optPBE-vdW predicts that MgV$_{2}$Cl$_{6}$ (space group C2/m, No. 12) (remark: not the ground state) has a formation energy of -1.64 eV per atom.
HSE predicts that WTaCu$_{2}$ (space group P$\bar{6}$m2, No. 187) has a lowest optical phonon at the zone centre (negative if imaginary) of 51.92 cm⁻¹.
WC gives V$_{2}$Cu$_{3}$ (space group I4/mmm, No. 139) (in the unit cell of V$_{2}$Co$_{3}$) a calculated band gap of 0.00 eV.
GGA-PBEsol predicts that LaCu$_{2}$BiO$_{2}$Te$_{2}$ (space group P4mm, No. 99) has a lowest optical phonon at the zone centre (negative if imaginary) of 37.56 cm⁻¹.
LDA predicts that In$_{2}$Ga$_{2}$SSe$_{3}$ (space group Pm, No. 6) (ε$_{biax}$ = -2% in the (001) plane) has a volume of 24.5 Å³ per atom.
HLE16 gives SrYAuSeTe$_{2}$ (space group Cmcm, No. 63) (remark: doubtful) a mean electron effective mass of 0.81 electron masses.
OFR2 gives L12 Pt$_{3}$Al (-3.6% biaxial strain parallel to (001), zero out-of-plane strain) a density of states within about 0.2 eV of the Fermi level of 0.594 states/eV per atom, a mean Fermi velocity of 4.140 10⁵ m/s, an energy relative to the unstrained cell of 75.42 meV/atom and a mean in-plane stress, positive in tension of -25.49 GPa.
PET-OMat-S (machine-learned potential) predicts that Ca$_{2}$InNi$_{2}$ (space group Immm, No. 71) (remark: without LO-TO splitting) has a highest zone-center phonon frequency of 195 cm⁻¹.
r²SCAN predicts that Cr$_{3}$B$_{4}$ (space group Immm, No. 71) (remark: without LO-TO splitting) has a highest zone-center phonon frequency of 933 cm⁻¹.
r²SCAN gives GaSb-I (+1.2% shear, axes [001] and [110]) (remark: without LO-TO splitting) a highest zone-center phonon frequency of 225 cm⁻¹. As measured, GaSb (F-43m) has a highest zone-centre phonon of 226 cm⁻¹ (by Raman scattering, on a bulk sample).
HSE06+BSE gives KHI$_{2}$ (space group C2/c, No. 15) a binding energy of the lowest direct exciton of 1.267 eV, an energy of the lowest bright exciton of 3.829 eV and a refractive index at 589 nm with excitons of 2.136.
PET-OMat-S (machine-learned potential) gives LaYGa$_{2}$Al$_{2}$ (space group P$\bar{3}$m1, No. 164) a formation energy of -0.59 eV per atom.
WC gives BaVF$_{6}$ (space group R$\bar{3}$m, No. 166) a largest spin moment on one atom of 0.922 μB.
r²SCAN+rVV10 gives Mn$_{6}$N (space group P$\bar{3}$1m, No. 162) (ε$_{biax}$ = +1.6% in the (0001) plane) a density of states within about 0.2 eV of the Fermi level of 1.022 states/eV per atom, an energy relative to the unstrained cell of 8.122 meV/atom and a mean in-plane stress, positive in tension of 8.011 GPa.
GGA-PBEsol gives Cs$_{2}$PbF$_{2}$At$_{2}$ (space group I4/mmm, No. 139) (under 1.5 GPa pressure) (remark: without LO-TO splitting) a highest zone-center phonon frequency of 153 cm⁻¹.
BEEF-vdW gives FrNiH (space group Cmcm, No. 63) (remark: without LO-TO splitting) a highest zone-center phonon frequency of 1390 cm⁻¹.
MACE-MPA-0 (machine-learned potential) gives RuCu2Al4 (space group I4/mmm) a lowest optical phonon at the zone centre (negative if imaginary) of 52.82 cm⁻¹.
r²SCAN+rVV10 predicts that Si$_{5}$C (space group P3m1, No. 156) has a density of states within about 0.2 eV of the Fermi level of 0.075 states/eV per atom.
GGA-PBEsol predicts that SrGeSSe (space group P4/mmm, No. 123) has a hole mass (harmonic mean over directions) of 0.126 m_e.
r²SCAN predicts that Rb$_{3}$Al$_{2}$GaBi$_{3}$H$_{3}$ (space group R3, No. 146) has a formation energy of -0.36 eV per atom.
r²SCAN gives ZrTa$_{3}$O$_{6}$ (space group R$\bar{3}$, No. 148) a mean electronic relative permittivity of 6.207 and a long-wavelength refractive index (mean over directions) of 2.491.
r²SCAN gives Ag$_{2}$RuBr$_{6}$ (space group R$\bar{3}$, No. 148) (remark: doubtful: it includes the strain energy of another functional's geometry) a formation energy of -0.54 eV per atom.
PET-MAD-S 1.6+D3(BJ) (machine-learned potential) gives hexagonal La$_{2}$O$_{3}$ (uniaxial strain ε = -1.5% along [1$\bar{1}$00]) an energy relative to the unstrained cell of 0.800 meV/atom and a uniaxial stress, positive in tension of -1.144 GPa.
DD-RSH-CAM predicts that SrAl4S7 (space group C2/c) has a calculated smallest direct gap of 4.766 eV.
LDA gives InAl5N6 (space group R3) a volume of 10.9 Å³ per atom.
LDA predicts that HfIr$_{2}$In (space group P4/mmm, No. 123) has a volume of 16.4 Å³ per atom.
LDA predicts that HfTi3C2 (space group Pm) has a calculated band gap of 0.00 eV.
PET-OMAD-S (machine-learned potential) predicts that TiMo3 (space group Immm) has a volume of 15.3 Å³ per atom.
DD-RSH-CAM gives HgInAlTe$_{4}$ (space group I$\bar{4}$, No. 82) a calculated smallest direct gap of 1.650 eV.
GGA-PBEsol gives Ag$_{2}$CuMg (space group Pmm2, No. 25) a volume of 15.8 Å³ per atom.
r²SCAN gives Zr$_{2}$Nb$_{2}$CN (space group P3m1, No. 156) (in the unit cell of Ta$_{2}$Nb$_{2}$CN) a lowest optical phonon at the zone centre (negative if imaginary) of 69.35 cm⁻¹.
SevenNet-l3i5 (machine-learned potential) predicts that L12 CrNi$_{3}$ (space group Pm$\bar{3}$m, No. 221) (uniaxial strain ε = -2% along [001]) has a volume of 11.0 Å³ per atom.